First-principles data

compound & space group & system & theory & result & observed \\
\hline
HfSe$_{6}$Sn$_{2}$ & #12 & - & PBE+D3(BJ) & lattice constant a 13.96 Å; lattice constant b 3.795 Å; lattice constant c 8.844 Å; density 6.480 g/cm³; mean distance to the nearest neighbour 2.698 Å; β of the conventional cell 103.3 ° & - \\
Ti2IrPtSi4 & Pm & Hf substituting for Ti (site 1 of 2), under +1.5% of biaxial strain in the (100) plane (on the ordered crystal's own axes), 12.5% Hf & LDA & lattice constant a 5.022 Å; lattice constant b 3.988 Å; lattice constant c 5.664 Å; mean distance from the doped site to its 11 nearest neighbours 2.829 Å; change in volume per atom 0.802 % & - \\
IrO$_{6}$W & #123 & - & r2SCAN & lattice constant a 5.353 Å; lattice constant c 3.776 Å & - \\
O$_{6}$ReW & #123 & Re-site vanadium, 1 out of 4 & PBEsol & lattice constant a 3.776 Å; lattice constant c 7.555 Å; mean distance from the doped site to its 6 nearest neighbours 1.883 Å; change in volume per atom -0.850 % & - \\
bridgmanite (magnesium metasilicate) & #62 & - & LDA & lattice constant a 4.914 Å; lattice constant b 6.874 Å; lattice constant c 4.753 Å; density 4.153 g/cm³; mean distance to the nearest neighbour 1.828 Å; shortest distance between two atoms 1.780 Å & a = 4.929, b = 6.897, c = 4.775 Å (diffraction, on the paper's own axes), density 4.108 g/cm³ (orthorhombic perovskite, single crystal, 298 K) \\
ordered Ta$_{0.5}$Nb$_{1.5}$VN$_{3}$ & #189 & - & PBE & lattice constant a 5.018 Å; lattice constant c 5.626 Å; density 8.737 g/cm³; mean distance to the nearest neighbour 2.165 Å; shortest distance between two atoms 2.144 Å & - \\
ordered InAs$_{0.2}$Sb$_{0.8}$ & #160 & Sb-site Te (site 3 of 4), Te doping level: 25% & PBE & lattice constant a 4.706 Å; lattice constant c 57.06 Å; mean distance from the doped site to its 4 nearest neighbours 2.973 Å; change in volume per atom 3.858 % & - \\
melonite (nickel ditelluride) & - & Ni-site Pb, 1 out of 9 & PBEsol & lattice constant a 3.928 Å; lattice constant c 5.214 Å; mean distance from the doped site to its 6 nearest neighbours 2.917 Å; change in volume per atom 6.089 % & - \\
Cd$_{2}$Te$_{3}$Zn & #119 & Zn-site Al, 1 out of 5 & PBEsol & lattice constant a 4.508 Å; lattice constant c 19.22 Å; mean distance from the doped site to its 4 nearest neighbours 2.700 Å; change in volume per atom 1.438 % & - \\
TiWAl6 & C2/m & - & r2SCAN & lattice constant a 9.206 Å; lattice constant b 3.778 Å; lattice constant c 7.625 Å & - \\
β-silver iodide & - & I-site Br, 1 out of 18 & PBEsol & lattice constant a 4.548 Å; lattice constant c 7.428 Å; mean distance from the doped site to its 4 nearest neighbours 2.702 Å; change in volume per atom -0.762 % & - \\
CN$_{2}$Ta$_{3}$ & #155 & - & PBE & lattice constant a 5.171 Å; lattice constant c 8.658 Å & - \\
ordered SrHf$_{0.5}$Ti$_{0.5}$O$_{3}$ & #87 & - & PBE & lattice constant a 5.671 Å; lattice constant c 8.132 Å; density 6.318 g/cm³; mean distance to the nearest neighbour 2.122 Å; shortest distance between two atoms 1.981 Å & - \\
PtRu & #166 & +1% in-plane biaxial strain, (0001)-oriented (pseudocubic {111}) & PBEsol & lattice constant a 2.746 Å; lattice constant c 13.19 Å & - \\
FeIn2S4 & Fd-3m & - & PBE & lattice constant a 10.67 Å & a = 10.618 Å (indite, disordered cation model) \\
BiGe$_{2}$SbTe$_{5}$ & #8 & - & PBEsol & lattice constant a 13.47 Å; lattice constant b 6.059 Å; lattice constant c 9.515 Å; density 6.696 g/cm³; mean distance to the nearest neighbour 2.857 Å; β of the conventional cell 134.6 ° & - \\
AlBGaInP$_{4}$ & #6 & In-site Cd, 1 out of 4 & PBE & lattice constant a 6.638 Å; lattice constant b 3.741 Å; lattice constant c 6.670 Å; mean distance from the doped site to its 4 nearest neighbours 2.468 Å; change in volume per atom -0.793 % & - \\
alpha-CV$_{2}$ & - & - & PBE & lattice constant a 4.546 Å; lattice constant b 5.729 Å; lattice constant c 5.028 Å; density 5.777 g/cm³; mean distance to the nearest neighbour 2.008 Å; shortest distance between two atoms 2.008 Å & a = 4.567, b = 5.744, c = 5.026 Å (diffraction, on the paper's own axes); CV2 (phase not stated): density 5.75 g/cm³ (specific gravity) \\
Al$_{5}$Zn$_{3}$ & #10 & Zn-site Ga (next to 8 Al and 4 Zn), 1 out of 12 & r2SCAN & lattice constant a 4.804 Å; lattice constant b 2.805 Å; lattice constant c 9.204 Å; mean distance from the doped site to its 12 nearest neighbours 2.818 Å; change in volume per atom 0.420 % & - \\
BeSiZr & #194 & Si-site Ge, 1 out of 8 & PBEsol & lattice constant a 3.726 Å; lattice constant c 7.142 Å; mean distance from the doped site to its 3 nearest neighbours 2.170 Å; change in volume per atom 0.460 % & - \\
Au$_{2}$O$_{4}$SiZn & #164 & - & PBE & lattice constant a 2.835 Å; lattice constant c 16.60 Å & - \\
ordered CdS$_{0.25}$Se$_{0.75}$ & #8 & Se-site Te (site 1 of 3), 1 out of 12 & PBEsol & lattice constant a 15.79 Å; lattice constant b 4.274 Å; lattice constant c 7.404 Å; mean distance from the doped site to its 4 nearest neighbours 2.758 Å; change in volume per atom 1.274 % & - \\
ZnCd2Hg3S3Te3 & Cm & - & r2SCAN & lattice constant a 7.569 Å; lattice constant b 13.13 Å; lattice constant c 7.511 Å; density 6.474 g/cm³; mean distance to the nearest neighbour 2.541 Å; β of the conventional cell 109.6 ° & - \\
SbTe$_{2}$ & #164 & Sb-site Si, 1 out of 9 & PBEsol & lattice constant a 4.288 Å; lattice constant c 5.664 Å; mean distance from the doped site to its 6 nearest neighbours 2.827 Å; change in volume per atom -1.986 % & - \\
InN$_{3}$Sc$_{2}$ & #164 & - & PBE & lattice constant a 3.251 Å; lattice constant c 7.860 Å & - \\
CdZn4S4Te & Cm & - & PBE & lattice constant a 6.964 Å; lattice constant b 4.021 Å; lattice constant c 16.68 Å & - \\
ZrGeO4 & P4/nbm & - & r2SCAN & lattice constant a 5.137 Å; lattice constant c 4.699 Å & - \\
B$_{2}$FeW$_{2}$ & #71 & - & PBE & lattice constant a 3.170 Å; lattice constant b 4.589 Å; lattice constant c 7.139 Å; density 14.24 g/cm³; mean distance to the nearest neighbour 2.104 Å; shortest distance between two atoms 1.874 Å & - \\
AlGaMgO$_{4}$ & #74 & Mg-site Cu, 1 out of 4 & PBEsol & lattice constant a 5.778 Å; lattice constant b 5.866 Å; lattice constant c 8.233 Å; mean distance from the doped site to its 4 nearest neighbours 1.964 Å; change in volume per atom -0.177 % & - \\
ordered In$_{0.5}$Al$_{0.5}$Se$_{0.5}$Te$_{0.5}$ & #156 & Se-site Sb (next to 3 Al), Sb doping level: 12.5% & rev-vdW-DF2 & lattice constant a 4.069 Å; lattice constant c 17.18 Å; mean distance from the doped site to its 3 nearest neighbours 2.662 Å; change in volume per atom 1.011 % & - \\
ordered W$_{0.4}$Mo$_{0.6}$ & - & (100)-cut slab, thickness ≈ 13 Å, indexed as {211} in the underlying cubic cell & PBEsol & lattice constant a 2.718 Å; lattice constant b 4.442 Å; mean distance to the nearest neighbour 2.615 Å; height between the outermost atoms 11.18 Å & - \\
ordered In$_{0.5}$Ga$_{0.5}$AlO$_{3}$ & #146 & - & PBEsol & lattice constant a 5.035 Å; lattice constant c 13.43 Å & - \\